optB88-vdW gives orthorhombic platinum monogermanide a density of states within about 0.4 eV of the Fermi level of 0.292 states/eV per atom.
DFT-PBE gives the (001) face of pyrite-type rhodium diselenide (film thickness 12.2 Å) a mean distance to the nearest neighbour of 2.485 Å, a distance between the film's outermost nuclei of 10.62 Å and a shortest distance between two atoms of 2.465 Å.
DFT-PBE gives a (110)-oriented film of dimagnesium silicide (ca. 11 Å thick, outermost magnesium exchanged for lead) a calculated band gap of 0.0 eV.
DFT-r2SCAN predicts that GeO2S2Si (space group C2) (remark: doubtful: the cell and its end members may not have kept one structure) has an energy of mixing from GeSiO4 and GeSiS4 in the I-4 structure of 66.22 meV/atom.
DFT-PBE gives a tellurium dopant on a sulfur site (TeS) (next to 6 Zr) in CSWZr (space group P-6m2) (substituted fraction x = 1/8) a density of states within about 0.4 eV of the Fermi level of 0.423 states/eV per atom.
DFT-PBEsol gives the (100) face of Co2Si2Zr (space group I4/mmm) (film thickness 7.4 Å) a surface energy of 2.9 J/m2.
DFT-PBE predicts that the (11-20) face of rhombohedral germanium monotelluride (film thickness 12.7 Å) has a calculated smallest direct gap of 0.748 eV.
HSE06@PBE gives Zn2SSe (space group Pmc21) a calculated band gap of 2.8 eV.
DFT-PBE predicts that the (11-20) face of InPbTe2 (space group R-3m) (film thickness 9.0 Å) has a work function of 4.3 eV.
DFT-PBEsol gives a neutral O interstitial in In5Sn (space group R32) (under +2% of biaxial strain in the (0001) plane, 24-atom cell, Sn-rich) (remark: doubtful) a formation energy of -1.7 eV.
revPBE gives CuPt (space group P4/mmm) a volume of 14 Å³/atom.
DFT-PBEsol predicts that the (010) face of arsenopyrite-type FeSSb (film thickness 11.7 Å) (remark: doubtful) has an ionization potential of 4.8 eV.
DFT (LDA) predicts that a neutral aluminum-site vacancy (VAl) in wurtzite aluminium nitride (space group P6_3mc) (calculated in a cell of 36 atoms) has a net spin moment of the cell of 3 μB and a largest spin moment on one atom of 0.401 μB.
MACE-MPA-0 (machine-learned potential) predicts that the (100) surface of epsilon-Cu3Sb (space group Pmmn) (8.6 Å film) has a surface energy of 0.7 J/m2.
DFT-PBEsol predicts that zinc silicon nitride (space group P3m1) has a formation energy of -0.6 eV/atom.
PBE+D3 predicts that a bismuth dopant on an antimony site (BiSb) in AgI4Sb (space group P3m1) (substituted fraction x = 1/4) (remark: doubtful: the average over energy may be far from the value at the Fermi level itself, and can even change the other way) has a density of states within about 0.4 eV of the Fermi level of 0.444 states/eV per atom.
DFT-r2SCAN predicts that an iron dopant on an aluminum site (FeAl) in AlAs2GaIn2P2 (space group Fmm2) (substituted fraction x = 1/4) has a lattice constant a of 8.134 Å, a lattice constant b of 8.188 Å, a lattice constant c of 11.59 Å, a mean distance from the doped site to its 4 nearest neighbours of 2.403 Å and a change in volume per atom of -0.196 %.
HSE06@PBE predicts that a sheet of gamma-GaSe (space group R3m) (2 layers) has a calculated smallest direct gap of 2.279 eV. When GaSe (R3m) is measured, the band gap is 2.3 eV (film, doped, 3 layers, 77 K, Scanning tunnelling spectroscopy).
DFT-PBEsol predicts that MgCdZn2O4 (space group P3m1) has a lattice constant a of 3.309 Å and a lattice constant c of 10.86 Å.
MACE-MPA-0+D3(BJ) (machine-learned potential) gives a neutral Ga-on-P antisite (next to 1 Ga and 3 In) in In2GaP3 (space group P3m1) (24-atom cell, from the pure elements) a formation energy of 1.4 eV.
DFT-PBE gives B2NbTi (space group Amm2) a lattice constant a of 3.100 Å, a lattice constant b of 3.292 Å, a lattice constant c of 8.660 Å, a density of 6.101 g/cm³, a mean distance to the nearest neighbour of 2.113 Å and a shortest distance between two atoms of 1.841 Å.
DFT-PBE gives the (001) surface of Pt (space group Fm-3m) (9.9 Å film) a density of states within about 0.2 eV of the Fermi level of 1.880 states/eV per atom.
DFT-PBEsol gives a chromium dopant on a molybdenum site (CrMo) in MoW3 (space group Cmmm) (25% Cr doping) a density of states within about 0.4 eV of the Fermi level of 0.542 states/eV per atom.
MACE-MPA-0 (machine-learned potential) gives GeHfNiSi (space group Pmn2_1) a lowest optical phonon at the zone centre (negative if imaginary) of 54.93 cm⁻¹.
DFT-PBEsol predicts that GeSb2Te4 (space group R-3m) has a lattice constant a of 4.243 Å and a lattice constant c of 38.87 Å. When it is measured, a = 4.25, c = 41 Å (trigonal).
DFT (LDA) gives a gallium dopant on a silicon site (GaSi) in Ge5Si4Sn (space group I-4) (substituted fraction x = 1/12) a lattice constant a of 8.898 Å, a lattice constant c of 5.598 Å, a mean distance from the doped site to its 4 nearest neighbours of 2.422 Å and a change in volume per atom of 0.470 %.
HSE06@PBE gives an atomically thin sheet of lead(II) selenide (space group Cmcm) (thickness 1 layer) an ionization potential of 4.7 eV.
WC gives MnAsO3 (space group R3m) a density of states within about 0.4 eV of the Fermi level of 0.149 states/eV per atom, a spin polarisation near the Fermi level of 96.71 % and a largest spin moment on one atom of 3.249 μB.
vdW-DF-C09 predicts that a sheet of alpha-SnO (space group P4/nmm) (2 layers) has a calculated smallest direct gap of 2.157 eV. When bulk SnO (P4/nmm) is measured, the smallest direct gap is 2.27 eV.
DFT (LDA) predicts that the (10-10) face of CoNiTe4 (space group P-3m1) (film thickness 13.3 Å) has a density of states within about 0.2 eV of the Fermi level of 0.610 states/eV per atom.
DFT (LDA) gives Al2MgSi2 (space group P-3m1) a density of states within about 0.2 eV of the Fermi level of 0.193 states/eV per atom.
PET-OMat-S+D3(BJ) (machine-learned potential) predicts that the (010) face of NbSb2Ta (space group Imm2) (film thickness 7.5 Å) has a surface energy of 2.2 J/m2.